DFT results

Ti2MoAu (space group P4/mmm), (110) surface, 9.1 Å film by mBEEF -> electron work function 4.4 eV
cubic RuCs2Cl6 (space group Fm-3m, cubic), (110)-oriented surface, 10.7 Å thick by HSE -> largest local magnetic moment (spin contribution) 1.556 Bohr magnetons
TiWP2 (space group P-3m1), (10-10) surface, 11.0 Å film by GGA-PBEsol -> surface energy γ 1.9 J m-2
orthorhombic Zn2MgSe2Te (space group Imm2, orthorhombic), (100)-oriented surface, 8.3 Å thick by DFT-LDA -> ionization potential 6.0 eV
GdTaO4 (space group P2/c) by GGA-PBEsol -> unit-cell parameter a 5.155 Å, lattice constant b 5.476 Å, unit cell dimension c 5.336 Å, volumetric mass density 8.933 g/cm³, average nearest-neighbor distance 1.986 Å, ∠(a, c) of the conventional cell 96.99 deg [experiment: a = 5.17 Å (on the paper's own axes)]
SrW2S6 (space group C2/m) by r²SCAN -> conduction-band effective mass 0.59 m_0
Pt2In3 (space group P-3m1) by r²SCAN-L -> average DOS within approximately ±0.4 eV of the Fermi level 0.252 states/eV per atom
monoclinic Al4InP2As3 (space group Cm, monoclinic), (010)-oriented surface, 6.0 Å thick by HISS -> ionization potential 6.1 eV
monoclinic CaSe2O5 (space group C2/c, monoclinic), (001)-oriented surface, 8.0 Å thick by HISS -> calculated band gap 5.9 eV
half-Heusler BiNiGd, neutral Ni_{i}, 24-atom supercell by HSE (remark: doubtful) -> net spin magnetic moment per cell 56.25 Bohr magnetons, largest local magnetic moment (spin contribution) 6.936 Bohr magnetons
orthorhombic Pd5PtSr4P6 (space group Immm, orthorhombic), neutral P_{i}, pure-element reservoirs, 32-atom supercell by r²SCAN -> formation energy 2.6 eV
InSbSe2 (space group R-3m), (10-10) surface, 9.6 Å film by DFT-LDA -> ionization potential 4.6 eV
tetragonal LaCs3I6 (space group P4_2/m, tetragonal), Cl_{I} (5-fold site), 1/24 substitution by r²SCAN+D4 (remark: doubtful: it includes the strain energy of another functional's geometry) -> substitution energy -0.8 eV
orthorhombic La5P4As (space group Immm, orthorhombic), (100)-oriented surface, 8.5 Å thick by N12 -> ionization potential 3.1 eV
SrCo2Ga3 (space group Cmcm), Fe substituting for Co, 1 in 8 by HSE (remark: doubtful: the cells may be in different spin or electronic states, so their differences needn't come from the stated change) -> average DOS within approximately ±0.4 eV of the Fermi level 0.276 states/eV per atom, net spin magnetic moment per cell 14.12 Bohr magnetons
tavorite-type CoLiSO4F, Bi_{Co} (site 1 of 2), 1/4 substitution by HSE12 -> calculated widest gap in the density of states around EF 3.182 eV, calculated electronic gap between occupied and empty levels 0.130 eV, net spin magnetic moment per cell 8 Bohr magnetons, largest local magnetic moment (spin contribution) 2.728 Bohr magnetons